DFT results

- rhombohedral Bi1 Cs3 Pb3 (R3c): hybrid DFT (HSE06) calculated band gap 1.41 eV
- monoclinic K1 O1 Tl1 (C2/m): hybrid DFT (HSE06) calculated band gap 1.84 eV
- tetragonal Hg1 Si1 Te4 Tl2 (I-42m): hybrid DFT (HSE06) calculated band gap 0.88 eV
- orthorhombic Br1 O4 Sb1 Y4 (Cmmm): hybrid DFT (HSE06) calculated band gap 2.03 eV
- rhombohedral ordered MgSe0.5S0.5 (R-3m): an optimally tuned hybrid with spin-orbit coupling calculated band gap 3.53 eV
- LiInS2 (R32): DFT (PBE) calculated band gap 1.67 eV; vs experimental value: LiInS2 (Pna21): band gap = 3.59 eV (298 K)
- monoclinic I1 Li3 Te1 (P2_1/m): G0W0 with spin-orbit coupling calculated band gap 4.51 eV
- LiCuIn2Se4 (I-4): hybrid DFT (HSE06) calculated band gap 1.57 eV; vs experimental value: LiCuIn2Se4 (alloy, I-42d): band gap = 1.5 eV
- trigonal Cu3 S3 Sc1 (P-31c): DFT (r2SCAN) calculated band gap 1.19 eV; vs experimental value: Cu3 S3 Sc1 (trigonal, P-3): band gap = 1.86 eV (thermal gap from conductivity)
- orthorhombic Ca1 Cu1 La1 S1 Se2 (Cmcm): hybrid DFT (HSE06) calculated band gap 1.64 eV
- monoclinic Cs2 Na1 P7 (Cc): hybrid DFT (HSE06) calculated band gap 2.75 eV
- orthorhombic B1 Mn1 Si1 (Fdd2): DFT (r2SCAN) calculated band gap 0.84 eV